hexagonal Pd6MgSi4 (No. 187); r2SCAN meta-GGA; magnetic moment 0.00 μB per atom
monoclinic NbSe3 (No. 11); r2SCAN+rVV10; formation energy -0.80 eV per atom
gamma-orthorhombic B, point defect Mn_B; r2SCAN, against HSE06's band edges; defect's donor level, below the conduction-band bottom 0.45 eV; defect's deepest level, from the nearer band edge 0.45 eV
tetragonal NbNiSr2O6 (No. 87); r2SCAN meta-GGA; elongation of the equilibrium shape 1
orthorhombic MnBaF5 (No. 19); r2SCAN+rVV10; volume 13.8 Å³ per atom; vs observed: volume = 14.30 Å³/atom (diffraction)
YBi3O6 (R-3); r2SCAN meta-GGA; shear modulus 33 GPa; Young's modulus 82 GPa
LiGeSbSe3 (P3m1); r2SCAN+rVV10; formation energy -0.52 eV per atom
monoclinic SbSe2 (No. 12), neutral point defect V_Se, under selenium-rich conditions; HSE06+D3; formation energy 0.68 eV
chalcopyrite InCuS2; r2SCAN+rVV10; share of the equilibrium shape on {001} 0.4 %
monoclinic Ta5HfC5 (No. 8); r2SCAN meta-GGA; density 14.14 g/cm³; energy above competing phases -3 meV/atom; cohesive energy 8.45 eV/atom; states at Fermi level 0.29 per eV per atom
Ti8CN2 (C2/m), slab: large; RPBE; adsorption energy of Cl by RPBE -2.759 eV
monoclinic TbSO3F(010) slab (No. 11); r2SCAN meta-GGA; surface energy 0.52 J/m²
orthorhombic SnZnNa2S4 (No. 31); HSE06 hybrid DFT; calculated band gap 2.69 eV; vs observed: SnZnNa2S4 (tetragonal, I-4): band gap = 3.1 eV
hexagonal AlNb2B6 (No. 191), single copper impurity atom; r2SCAN meta-GGA; heat of solution of Cu 0.33 eV; heat of solution of Cu at saturation 0.96 eV; change of volume by one atom of Cu -2.5 Å³; excess of the heat at saturation over that from the element 0.63 eV
hexagonal Ni6LaSi4(20-21) slab (No. 187), without spin polarization; r2SCAN meta-GGA; surface energy 1.47 J/m²
orthorhombic PtGe2 (No. 64); r2SCAN meta-GGA; shear modulus 27 GPa; Young's modulus 77 GPa